DFT results

When SiC2N4 (#224) (at a pressure of 3 GPa) is calculated with DFT-HSE06, the cell volume per atom is 20.4 Å³ per atom. When Sr3Be3SbAs2H3 (#146) is calculated with DFT-PBEsol, the cell volume per atom is 16.6 Å³ per atom. When SrCa2As2 (#164) (-2.4% isotropic strain within the (0001) plane) is calculated with optB88-vdW, the cell volume per atom is 29.8 Å³ per atom. When As4Se5 (#11) is calculated with rVV10, the cell volume per atom is 28.2 Å³ per atom. When Hf2ThO3I6 (#8) is calculated with HSE06+D3(BJ), the cell volume per atom is 24.2 Å³ per atom. We ran DFT-PBEsol on Pt2CuGa (Pmmm) and found that its cell volume per atom is 13.8 Å³ per atom. We ran DFT-r2SCAN on TiPdP (#189) and found that its cell volume per atom is 14.4 Å³ per atom. When Cu2SiS2Se (Imm2) is calculated with DFT-r2SCAN, the cell volume per atom is 18.5 Å³ per atom. We ran DFT-r2SCAN on GaAlSb2 (P3m1) (+2% uniaxial strain along [0001]) and found that its cell volume per atom is 29.6 Å³ per atom. When α-beryllium oxide (-1% isotropic strain within the (10-10) plane) is calculated with rMS-RPBEl, the cell volume per atom is 7.0 Å³ per atom. When unstrained BeO (P63mc) is measured, the volume is 6.90 Å³/atom (diffraction). When anti-K2NiF4-type Ca4Bi2O is calculated with DFT (LDA), the cell volume per atom is 24.7 Å³ per atom. When Fe2PdAl3 (#164) is calculated with MACE-MPA-0 (machine-learned potential), the cell volume per atom is 12.6 Å³ per atom. We ran TM on Y2NBi (#129) and found that its cell volume per atom is 22.9 Å³ per atom. When AgAuAl2Se4 (#82) is calculated with PET-OMat-S (machine-learned potential), the cell volume per atom is 25.1 Å³ per atom. When scandium niobate (ScNbO4) (#216) is calculated with DFT-r2SCAN, the cell volume per atom is 28.4 Å³ per atom. When Ti8Ni2AgPd (#139) is calculated with DFT-HSE06, the cell volume per atom is 15.5 Å³ per atom. When Al5As4Sb (#119) is calculated with DFT-HSE06, the cell volume per atom is 24.1 Å³ per atom. When Sr2Al3Ge (#25) is calculated with DFT-HSE06, the cell volume per atom is 26.9 Å³ per atom. We ran SOGGA11 on SnGe (F-43m) and found that its cell volume per atom is 28.7 Å³ per atom. We ran DFT-r2SCAN on L12 PtPd3 (Pm-3m) and found that its cell volume per atom is 15.0 Å³ per atom. When LaOs2Al2B (#123) is calculated with MACE-MPA-0 (machine-learned potential), the cell volume per atom is 16.9 Å³ per atom. When cubic perovskite cesium tantalate is calculated with DFT-r2SCAN, the cell volume per atom is 13.9 Å³ per atom. We ran GFN1-xTB (tight binding) on In6NP5 (#25) and found that its cell volume per atom is 24.9 Å³ per atom. When B7N5P2 (#119) (at a pressure of 5 GPa) is calculated with PET-OMat-S+D3(BJ) (machine-learned potential), the cell volume per atom is 7.1 Å³ per atom.